First-principles data

triclinic calcium molybdenum nitride Ca5Mo2N7 (P-1) by r2SCAN with spin–orbit coupling (remark: The undoped crystal's own electrons and holes change the coefficient by 10 μV/K or more up to 10¹⁸ per cm³ at 900 K, and the second set's often at heavier doping and lower temperature too. Those values hang on the gap, and on giving electrons and holes the same relaxation time. r2SCAN usually makes a gap too narrow. HSE06 gives these bands a gap of 2.20 eV; The holes are so heavy that they may hop rather than move in bands, which the calculation assumes) => undoped Seebeck coefficient (900 K) -360 μV/K
orthorhombic strontium copper oxide SrCu2O3 (Cmmm) by PBEsol+U (remark: without LO-TO splitting) => top optical phonon 589 cm⁻¹
monoclinic Ni(HSeO3)2·4H2O (C2/c) by hybrid DFT (HSE06) => electronic permittivity 2.53, refractive index 1.59, birefringence 0.094, reflectance below the gap 0.052, electronic polarisability 18.8 Å³ per formula unit
orthorhombic barium yttrium sulfide BaY2S4 (Pnma), electron carriers by HSE06 with spin–orbit coupling => Seebeck coefficient at 600 K (doping 1e+18 per cm³) -514 μV/K, Seebeck coefficient at 600 K (doping 1e+19 per cm³) -318 μV/K, Seebeck coefficient at 600 K (doping 1e+20 per cm³) -139 μV/K
In3S4 (Fd-3m), S 2p3/2 core level by hybrid DFT (HSE06) => binding energy from the Fermi level 162.00 eV
Ac2Zr2O7 (Fd-3m) by DFT (r2SCAN) => mean on site force constant (Ac) 201 N/m, mean on site force constant (Zr) 303 N/m, mean on site force constant (O) 158 N/m
CrGe (P213), at 300 K by DFT (r2SCAN) => frequency below which heat is carried (50%) 52 cm-1, frequency below which heat is carried (90%) 124 cm-1
triclinic As2Te2S (P-1), evaluated at temperature T = 600 K by r2SCAN+rVV10 => lattice thermal conductivity (a) 0.49 W/(m K), lattice thermal conductivity (b) 0.60 W/(m K), lattice thermal conductivity (c) 0.41 W/(m K)
Sb8Se3 (R-3m) by r2SCAN+rVV10 => energy of formation -0.1 eV per atom
6R-TaS2 (R3m) by r2SCAN+rVV10 (remark: has imaginary modes; without LO-TO splitting) => top optical phonon 395 cm⁻¹ [lab value: TaS2 (2H, P63/mmc): highest zone-centre phonon 400 cm⁻¹ (Raman spectroscopy)]
monoclinic BiMnS2Br (C2/m) by DFT (r2SCAN) => volume 24 Å³ per atom
rhombohedral LaOF, evaluated at temperature T = 300 K by DFT (r2SCAN) => lattice thermal conductivity (a) 8.2 W/(m K), lattice thermal conductivity (b) 8.2 W/(m K), lattice thermal conductivity (c) 5.0 W/(m K)